Al$_5$Zn$_2$Ti [C2/m], (010) biaxial strain, ε = +1% by r²SCAN → maximum first-shell Al–neighbour separation r$_{max}$ 3.117 Å, relative change in the (010) interplanar spacing -0.557 %
Hf$_3$Si$_3$N$_8$ [R3], (0001) biaxial strain, ε = +4.5% by AM05 → calculated electronic band gap 2.58 eV
SnTa$_2$O$_6$ [C2/c], at p = 10 GPa by RS-DDH → calculated electronic band gap 3.15 eV
C$_7$H$_3$F$_2$N [P2$_1$/m], at p = 2 GPa by r2SCAN+D3(BJ) → maximum first-shell N–neighbour separation r$_{max}$ 1.156 Å, ΔV/V -11.06 %
V2Rh3 [I4/mmm], on the lattice of V2Pd3 by GGA-PBEsol → calculated electronic band gap 0.00 eV
HgSn$_2$CdSe$_4$ [P2/m] by MS-B86bl → calculated electronic band gap 0.00 eV
C$_{14}$H$_{12}$N$_2$O$_4$ [P-1] by r2SCAN+D3(BJ) → a-axis length 3.762 Å, unit-cell parameter b 8.804 Å, lattice constant c 9.609 Å, density 1.543 g/cm3, mean nearest-neighbour distance 1.133 Å; vs lab value: a = 3.804, b = 8.874, c = 9.876 Å (single crystal, 150 K, single-crystal diffraction, on the paper's own axes)
Ni$_4$CoMn$_3$ [P4/mmm], (001) biaxial strain, ε = +3% by WC → mean density of states in a window of roughly ±0.2 eV centred on E$_F$ 1.367 states/eV per atom, spin polarization P close to the Fermi level 10.55 %, largest atomic spin magnetic moment 2.091 Bohr magnetons
HgCN2 [P21/c], -1.5% biaxial strain in the (001) plane by LAK → optical absorption threshold at 10 per micron 3.376 eV, R at 589 nm 15.89 %, real part of the complex refractive index at 589 nm 2.326, k (589 nm) 0.000, real part of the complex refractive index at 193 nm 2.186, k (193 nm) 1.134
C$_{30}$H$_{36}$Br$_2$N$_2$O$_4$ [P-1], at p = 0.5 GPa by HSE06+D3(BJ) → calculated smallest direct gap 2.605 eV
Bi2OS2 [P4/nmm], at 2 GPa by HSE06+D3 → calculated electronic band gap 1.23 eV; vs lab value: Bi2OS2 (tetragonal layered, CeOBiS2 type, P4/nmm) at ambient pressure: band gap = 0.99 eV (powder, diffuse reflectance)
CO2-III [Cmce] by rVV10 (remark: doubtful: two programs disagree under rVV10) → volume 14.0 Å³ per atom; vs lab value: CO2 (Pa-3): volume = 14.82 Å³/atom (150 K, diffraction)
C10H10Ru [Pnma] by HSE06+D3 → volume 9.5 Å³ per atom; vs lab value: volume = 9.71 Å³/atom (292 K, diffraction)
Pd$_2$Ni$_3$Co$_5$ [Amm2] by HSE → calculated electronic band gap 0.00 eV
Al$_5$Rh$_2$Mo [Cm] by PET-OMAD-S (machine-learned potential) (remark: without LO-TO splitting) → ω$_{max}$(Γ) 412 1/cm
Al$_3$GaN$_3$Sb [Cm] by GGA-PBEsol → volume 15.6 Å³ per atom
manganese niobate (MnNb$_2$O$_6$) [P4$_2$/mnm] by GGA-PBEsol (remark: without LO-TO splitting) → ω$_{max}$(Γ) 807 1/cm
InGa$_4$P$_2$Bi$_3$ [Imm2] by GGA-PBEsol → volume 27.3 Å³ per atom
CI$_3$F [Pnma] by PET-MAD-S 1.6+D3(BJ) (machine-learned potential) (remark: without LO-TO splitting) → ω$_{max}$(Γ) 1025 1/cm
CaYPd4Si2P2 [P4mm], +3% uniaxial strain along [110] by SCAN → volume 16.7 Å³ per atom
Ru6Cu2IrCo6 [Cm] by PET-OMat-S (machine-learned potential) (remark: not the ground state) → volume 12.6 Å³ per atom
C6H4S4 [P-1], at 1 GPa by HSE06+D3(BJ) → calculated electronic band gap 2.48 eV
USbBi [P4/nmm], (001) in-plane biaxial strain of +3.6%, no out-of-plane cell relaxation by DFT-LDA → total magnetic moment per atom 0.00 μB/atom
orthorhombic AgCNS [Pnnm] by HSE → calculated smallest direct gap 3.594 eV